According to r2SCAN-L, Co3InAl2 [P4/mmm] has a volume per atom of 12.5 Å^3/atom.
At the WC level, half-Heusler BiNiY (P = 4 GPa) (remark: doubtful: the gap is so narrow that the bands may be inverted) shows a hole eff. mass (directional harmonic avg.) of 0.206 m₀. In experiments on BiNiY (F-43m) at ambient pressure, the hole mass is 0.4 m_e (powder, 300 K, density-of-states mass from Seebeck and Hall data).
According to vdW-DF3-opt1, MgCa3 [Pm-3m] has a volume per atom of 34.7 Å^3/atom.
At the DFT (r2SCAN) level, MoSrF6 [I4/m] (-1% [110] uniaxial strain) (remark: doubtful: two programs disagree under PBEsol) shows a shortest Sr–neighbor distance in the first coordination shell of 2.375 angstrom and an average lateral strain of -0.289 %.
At the DFT (r2SCAN) level, SnPdNi2 [P4/mmm] shows a S-wave velocity of the polycrystalline material of 2.706 km s⁻¹ and a Debye characteristic temperature from elastic data of 375.9 K.
According to DFT (r2SCAN), MnZnF6 [R-3] has a calculated density of 4.164 g/cm3, a mean nearest-neighbour distance of 1.836 angstrom, a lattice parameter along the a axis of 4.938 angstrom, a c-axis lattice parameter of 13.27 angstrom and a ⟨dNN⟩ (Mn site, 6-fold coordination) of 1.810 angstrom. Experimentally, it has c = 13.29 Å (LiSbF6 type).
According to hybrid DFT (HSE06), ZnSeF [C2] has a lowest optical phonon frequency at Γ (imaginary shown as negative) of 63.25 1/cm.
At the hybrid DFT (HSE06) level, Hf4CN2 [I4/mmm] shows a density of states within about 0.2 eV of the Fermi energy of 0.355 states/eV per atom.
According to r2SCAN+SOC, TiZrHfN2 [R3m] has a calculated band-gap energy of 0.00 eV.
At the optB88-vdW level, Cu2CaSiS4 [I-42m] (remark: doubtful: it includes the strain energy of another functional's geometry) shows a ΔHf of -1.01 eV atom⁻¹.
At the HSE06+D3(BJ) level, YGeTe3 [P-31m] shows a volume per atom of 31.2 Å^3/atom.
At the PBEsol on HSE06 bands+SOC level, SnSi3 [P-4m2] (remark: doubtful) shows an electron mobility averaged over all directions at 300 K of 1854 cm²/Vs, an electron mobility perpendicular to the c axis at 300 K of 1286 cm²/Vs, an electron mobility along the c axis at 300 K of 2991 cm²/Vs, a μp at 300 K (isotropic average) of 3358 cm²/Vs, a μh,ab (300 K) of 3388 cm²/Vs and a hole mobility along the c axis at 300 K of 3299 cm²/Vs.
At the DFT (r2SCAN) level, Al3NiPtRu [P4mm] shows a density of states within about 0.4 eV of the Fermi energy of 0.292 states/eV per atom.
According to vdW-DF2, Mo8W2NbTa [P-1] has a density of states within about 0.4 eV of the Fermi energy of 0.569 states/eV per atom and an E_mix (ref. NbWMo4 and TaWMo4, both C2/m) of 0.028 meV per atom.
According to PET-OMat-S (machine-learned potential), Sc3SbSe2 [Immm] (P = 0.5 GPa) has a lowest optical phonon frequency at Γ (imaginary shown as negative) of 66.46 1/cm.
At the MACE-MPA-0 (machine-learned potential) level, Pb2Rb2STe2 [C2/m] shows a volume per atom of 43.4 Å^3/atom.